Simulation summary

| compound | symmetry | case | method | remark | result | measured |
|---|---|---|---|---|---|---|
| Ba3Cs2Cu2S10Sb2 | P-1 | S-site Br (Br_S) (site 1 of 5), 1 in every 20 substituted | HSE | - | energy of substitution 0.23 eV | - |
| MgMn2P2O8F2 | P-1 | - | HSE | - | calculated maximum gap around the Fermi energy 3.136 eV; calculated E_LUMO − E_HOMO 3.136 eV; maximum site-projected spin moment 3.530 Bohr magnetons | - |
| PtTe | P63/mmc | - | GGA-PBEsol | - | volume 21.4 Å3/atom | volume 19.93 Å³/atom (diffraction) |
| Mo3Nb | P4/mmm | Nb-site Sn (Sn_Nb), 1 in every 8 substituted | r2SCAN+SOC | doubtful: it includes the strain energy of another functional's geometry | energy of substitution 1.46 eV | - |
| I6Mg2V | P-31m | 2D form, number of layers: 1 | HSE06+D3 | - | mean distance to the closest neighbouring atom 2.874 Å; thickness d from the bottommost to the topmost atom 3.288 Å; cell length a 7.153 Å | - |
| N2TiZr (10-10) surface | P-3m1 | 9.0 Å thick film | r²SCAN | - | mean distance to the closest neighbouring atom 2.065 Å; film thickness measured between the outermost atomic centers 8.133 Å; shortest interatomic distance d_min 1.911 Å | - |
| Ge3HfPd3Sc2 | Amm2 | - | PET-OMat-S (machine-learned potential) | without LO-TO splitting | highest phonon wavenumber at q = 0 (without LO–TO splitting) 237 cm⁻¹ | - |
| Cu3Zn (0001) surface | P63/mmc | 8.4 Å thick film | AM05 | - | calculated band gap 0.00 eV | - |
| Al5CuNi2Ti2 (1 0 0) surface | P4/mbm | 17.4 Å thick film | GGA-PBEsol | - | electron work function 4.39 eV | - |
| Cd6Zn2S2AsSe5 | Pm | close pair | HSE | doubtful: the k-mesh, or the interpolation on it, may be too coarse | total magnetic moment per cell 0.500 Bohr magnetons; maximum site-projected spin moment 0.071 Bohr magnetons | - |
| Rb2LiRhBr6 | P-3m1 | (11-20) surface, 14.5 Å film | SevenNet-l3i5+D3(BJ) (machine-learned potential) | - | surface formation energy 0.24 J/m2 | - |
| Cu2Hf | I4/mmm | - | vdW-DF-cx | doubtful: it includes the strain energy of another functional's geometry | formation energy from the elements -0.14 eV atom⁻¹ | - |
| AgAl2CuS4 | I-42m | Al-site In (In_Al), 1 in every 8 substituted | DFT-LDA | doubtful: it includes the strain energy of another functional's geometry | energy of substitution 1.38 eV | - |
| CNNb2 | P-6m2 | N-site As (As_N) (site 2 of 2), 1 in every 12 substituted | r²SCAN | - | energy of substitution 4.38 eV | - |
| V6Cr3MoAl2 | I4mm | - | r2SCAN-L | doubtful: it includes the strain energy of another functional's geometry | formation energy from the elements -0.12 eV atom⁻¹ | - |
| AuHf3Sb2Zr3 | P-62m | - | EV93 | - | density of states N(E) averaged over approximately E_F ± 0.2 eV 0.584 states/eV per atom | - |
| Ta2Ni3 | P4/nmm | (100) surface, 7.8 Å film | HSE | - | electron work function 4.12 eV | - |
| Ga2Se2Te | I41md | Se-site Ge (Ge_Se), 1 in every 16 substituted | GGA-PBEsol | - | energy of substitution 2.15 eV | - |
| AsNa2Tl (0 1 0) surface | P21/m | 6.8 Å thick film | r2SCAN+D4 | - | E_vac − E_CBM 2.74 eV | - |
| Ga5La4Y | P4/mmm | - | PET-MAD-S 1.6 (machine-learned potential) | doubtful: it relaxed to a cell whose proportions differ from the given one's by over 8% | bulk modulus B_0 44 GPa | - |
| RbScGeCl6 | P312 | - | PET-OMat-S+D3(BJ) (machine-learned potential) | without LO-TO splitting | highest phonon wavenumber at q = 0 (without LO–TO splitting) 301 cm⁻¹ | - |
| CsKS (1 0 0) surface | P4/nmm | 7.6 Å thick film | r²SCAN | - | E_vac − E_CBM 1.03 eV | - |
| Al3In2Sb5 | I-4m2 | - | r²SCAN | - | calculated band gap 1.12 eV | - |
| BiInMn2O6 | R3 | Mn-site Co (Co_Mn) (site 1 of 2), 1 in every 8 substituted | r²SCAN | doubtful: the run may have ended in a false, metastable or unconverged electronic or spin state | energy of substitution 2.41 eV | - |
| HfZr7N8 | P-6m2 | - | HSE | - | formation energy from the elements -1.81 eV atom⁻¹ | - |
| Al3AsInP3 (0 1 0) surface | Cm | 9.9 Å thick film | r²SCAN | - | calculated minimum direct energy gap 1.567 eV | - |
| Sc2AsTe | R-3m | Se substituting for Te, 1 in 7 | MS-PBEl | - | density of states N(E) averaged over approximately E_F ± 0.4 eV 0.425 states/eV per atom | - |
| Ti4SnBiN2 | P-6m2 | - | r2SCAN+SOC | - | volume 15.0 Å3/atom | - |
| BaCrCuTe3 (0 1 0) surface | P21/m | 10.5 Å thick film | r²SCAN | - | mean distance to the closest neighbouring atom 2.733 Å; film thickness measured between the outermost atomic centers 9.416 Å; shortest interatomic distance d_min 2.508 Å | - |
| K2LaO6I | Fm-3m | - | DFT-LDA | doubtful: it includes the strain energy of another functional's geometry | formation energy from the elements -1.76 eV atom⁻¹ | - |
| Ca6Cl6OS2 | P-31m | - | PBEsol+D3 | - | bulk modulus B_0 35 GPa | - |
| I2Mg2Se | R-3m | 2D form, number of layers: 3 | rMS-RPBEl | - | electron effective mass m* 0.31 m₀ | - |